Computed values

Crystal & Space group & System & Functional & Remark & Result & measured \\
\hline
wurtzite aluminum phosphide & - & - & revPBE+D3(BJ) & - & volume 20.0 Å³ per atom & - \\
orthorhombic ordered NiGe0.25Si0.75 & #36 & - & AM05 & - & formation energy -0.55 eV per atom & - \\
rhombohedral SnZrGeSi3N8 & #160 & -1.2% uniaxial strain parallel to [0001] & r2SCAN meta-GGA & - & lattice constant a 5.842 Å; lattice constant c 14.54 Å; density 5.551 g/cm³; mean distance to the nearest neighbour 1.909 Å; shortest distance from Ge to its first shell of neighbours 1.873 Å; longest distance from Ge to its first shell of neighbours 1.873 Å & - \\
trigonal ordered In0.25Ga0.75Se0.5S0.5 & #156 & -1.5% uniaxial strain parallel to [1-100] & r2SCAN+D4 & - & volume 24.2 Å³ per atom & - \\
rhombohedral TiHf4CN4 & #160 & - & SevenNet-0 (machine-learned potential) & - & elastic constant C44 133.6 GPa; Poisson's ratio (Hill average) 0.320; longitudinal speed of sound in a polycrystal 5.809 km/s; transverse speed of sound in a polycrystal 2.988 km/s; elastic Debye temperature 442.6 K & TiHf4CN4 (alloy, Fm-3m): Poisson's ratio = 0.25 (sound velocity) \\
ZrTiVN & P-6m2 & -1% biaxial strain in the (0001) plane & PET-OMAD-S (machine-learned potential) & - & volume 13.8 Å³ per atom & - \\
trigonal Al3AsSb2 & #156 & strained +3% in shear between [0001] and [1-100] & PET-MAD-S 1.6+D3(BJ) (machine-learned potential) & - & lowest optical phonon at the zone centre (negative if imaginary) 46.78 cm⁻¹ & - \\
orthorhombic Ni2Co3Fe5 & #65 & ε_biax = +2% in the (001) plane & r2SCAN meta-GGA & - & net magnetic moment 2.06 μB per atom & - \\
rhombohedral In2PBi & #160 & - & r2SCAN meta-GGA & - & density of states within about 0.2 eV of the Fermi level 0.103 states/eV per atom & - \\
TiMoN2 & P-6m2 & +1.6% biaxial strain in the (0001) plane & CHGNet 0.3.0 (machine-learned potential) & - & volume 10.2 Å³ per atom & - \\
L12 FeNi3 & - & - & LDA (VWN) & doubtful & mean Fermi velocity 3.056 10⁵ m/s & - \\
monoclinic Al2GaB3N6 & #8 & uniaxial ε_[100] = +3%, ε_⊥ = 0 & DFT (PBEsol) & - & mean distance to the nearest neighbour 1.675 Å; shortest distance from Ga to its first shell of neighbours 1.855 Å; longest distance from Ga to its first shell of neighbours 1.918 Å & - \\
cubic MgCe & #221 & - & MS2 & - & computed band gap 0.00 eV & band gap = 0 eV (CsCl type, a metal, no gap) \\
cubic rhenium trioxide & - & starting from the R-3c structure & r2SCAN meta-GGA & doubtful & density of states within about 0.4 eV of the Fermi level 0.210 states/eV per atom & - \\
hcp titanium & - & ε_biax = +0.5% in the (0001) plane & r2SCAN meta-GGA & - & volume 17.4 Å³ per atom & unstrained Ti (P63/mmc): volume = 17.66 Å³/atom (diffraction) \\
hexagonal WTi6Sc & #187 & - & PET-OMAD-S (machine-learned potential) & - & lowest optical phonon at the zone centre (negative if imaginary) 84.70 cm⁻¹ & - \\
rhombohedral Sb2Te3 (antimony telluride) & #166 & - & PET-MAD-S 1.6+D3(BJ) (machine-learned potential) & without LO-TO splitting & highest zone-center phonon frequency 179 cm⁻¹ & highest zone-centre phonon = 165 cm⁻¹ (rhombohedral, Raman spectroscopy) \\
rhombohedral Bi2S3 (bismuth sulfide) & #166 & - & PBE+D3(BJ) & - & volume 25.5 Å³ per atom & Bi2S3 (Pnma): volume = 25.35 Å³/atom (diffraction) \\
monoclinic Pt3Se4Te2 & #12 & at a pressure of 0.5 GPa & DFT (PBE) & - & volume 22.9 Å³ per atom & - \\
ZrRu3Si2Ge2 & Pm & - & r2SCAN meta-GGA & - & computed band gap 0.00 eV & - \\
trigonal Ga2CO & #156 & - & optB88-vdW & - & formation energy -0.56 eV per atom & - \\
Ba2PbSnO6 & P4/mmm & -0.5% biaxial strain in the (001) plane & r2SCAN meta-GGA & doubtful & density of states within about 0.2 eV of the Fermi level 0.020 states/eV per atom & - \\
ZrWS4 & - & freestanding sheet, using the WMoS4 cell parameters & DFT (PBEsol) & - & mean distance to the nearest neighbour 2.423 Å; height between the outermost atoms 3.265 Å; mean distance from the Zr site to its 8 nearest neighbours 2.656 Å & - \\
tetragonal CuPtV2Sc2 & #123 & at a pressure of 12 GPa & optB88-vdW & - & density of states within about 0.2 eV of the Fermi level 0.890 states/eV per atom & - \\